Simulation summary

Task: estimate the DFT-LDA result for rock-salt hafnium mononitride.
Answer: average volume per atom 11.1 Å³ per atom
In the lab, it shows a volume of 11.53 Å³/atom (diffraction).

Q: What does rigid-ion Morse (force field) give for monoclinic MgZn3O4 (Cm)?
A: The average volume per atom is 11.7 Å³ per atom.

Q: What does SevenNet-0 (machine-learned potential) give for AlB2-type VB2 (P6/mmm)?
A: The average volume per atom is 7.9 Å³ per atom.
In the lab, it shows a volume of 7.82 Å³/atom (diffraction).

Task: estimate the PET-OMAD-S (machine-learned potential) result for tetragonal Ga3As2Sb (I-4m2).
Answer: average volume per atom 24.6 Å³ per atom

Task: estimate the MACE-MPA-0 (machine-learned potential) result for wurtzite indium(III) antimonide.
Answer: average volume per atom 36.1 Å³ per atom
Experiment gives InSb (F-43m) a volume of 34.12 Å³/atom (diffraction).

Q: What does DFT (r2SCAN) give for Ta3Nb (Fm-3m)?
A: The average volume per atom is 18.1 Å³ per atom.

Task: estimate the DFT (PBEsol) result for monoclinic SnSi3O8 (C2/m) (at a pressure of 6 GPa).
Answer: average volume per atom 8.7 Å³ per atom

Task: estimate the MACE-MPA-0 (machine-learned potential) result for hexagonal Co2Pt2VGe (P-6m2).
Answer: average volume per atom 13.8 Å³ per atom